[HSE06 hybrid DFT] (100)-oriented TlIn4I5 surface (Immm, no. 71), d_slab = 9.6 Å: theoretical direct band gap = 2.721 eV
[r2SCAN meta-GGA] Ga6SbAs5 (P31m): unit-cell edge length a = 7.012 Å, c-axis lattice parameter = 6.673 Å
[HSE03] (11-20)-oriented ordered Mg0.2Zn0.8S0.6Te0.4 surface (R3m, no. 160), d_slab = 8.0 Å (remark: doubtful: it includes the strain energy of another functional's geometry): E_surf = 0.2 J/m2
[HSE06 hybrid DFT] Y2IrNi (Fm-3m), (110) surface, 7.1 Å film: work function = 3.4 eV
[SevenNet-0 (machine-learned potential)] Y4Zn3Ga (R-3m, no. 166): formation enthalpy = -0.5 eV per atom
[r²SCAN+rVV10] CrRh5 (Amm2, no. 38): average volume per atom = 13 Å^3/atom
[SOGGA] Li2TeO4 (P4122): average ε_∞ = 3.430, orientationally averaged refractive index in the long-wavelength limit = 1.852, signed birefringence (n_ε − n_ω) = 0.037
[HSE06 hybrid DFT] Ag3Zn3Al2 (C2/m, no. 12): DOS near E_F (about ±0.4 eV) = 0.213 states/eV per atom
[r2SCAN meta-GGA] CdHg2S3 (Imm2, no. 44): average volume per atom = 26 Å^3/atom
[BEEF-vdW] Sr2PdCuAs4, (110)-oriented film, roughly 8 angstroms thick, using the ordered phase's crystallographic axes, outermost palladium atoms replaced by platinum: work function = 4.0 eV
[HSE06 hybrid DFT] Ni5Al3 (Pbam): theoretical energy band gap = 0.0 eV
[PBEsol+SOC] Li4UO5 (I4/m), (110) surface, 18.9 Å film: E_surf = 0.5 J/m2
[r²SCAN+D3(BJ)] NaSO4 (P-1, no. 2): average volume per atom = 12 Å^3/atom [expt.: volume 12.66 Å³/atom (150 K, diffraction)]
[HISS] Y2ScZr3N6 (C2/m), neutral N interstitial, 36-atom cell: DOS near E_F (about ±0.4 eV) = 0.200 states/eV per atom
[DFT-LDA] BiSb3Te6 (Pm, no. 6), 2D sheet, layer count 2: E_vac − E_CBM = 4.6 eV
[r²SCAN-L] Ti2GaC MAX phase (P63/mmc), V substituting for Ga, 25% V: DOS near E_F (about ±0.4 eV) = 0.558 states/eV per atom
[r2SCAN meta-GGA] Ba8Rh3Ag (R-3m, no. 166), neutral Ba vacancy (next to 3 Rh), 24-site supercell: DOS near E_F (about ±0.4 eV) = 0.657 states/eV per atom
[HSE06 hybrid DFT] (11-20)-oriented YScCS surface (P63mc, no. 186), d_slab = 8.9 Å: theoretical energy band gap = 0.9 eV
[DFT (PBEsol)] (100)-oriented ScZrTaO6 surface (P42nm, no. 102), d_slab = 9.6 Å: E_surf = 1.2 J/m2
[r²SCAN+SOC] (0001)-oriented AuAl surface (P63/mcm, no. 193), d_slab = 4.8 Å: work function = 4.6 eV
[HISS] RbTiSe2, (001)-oriented film, ca. 8 Å thick, in the ordered crystal's own setting: net magnetization = 0.2 μ_B/atom
[r2SCAN meta-GGA] PtBiSe (P213): DOS near E_F (about ±0.4 eV) = 0.411 states/eV per atom
[DFT (PBEsol)] (001)-oriented Cr2Ta2C3 surface (C2/m, no. 12), d_slab = 9.7 Å: work function = 4.3 eV
[DFT (PBEsol)] Pd2GeO6 (C2/m), sheet, 1 layer: direction-averaged hole mass m_h (harmonic mean) = 2.732 mₑ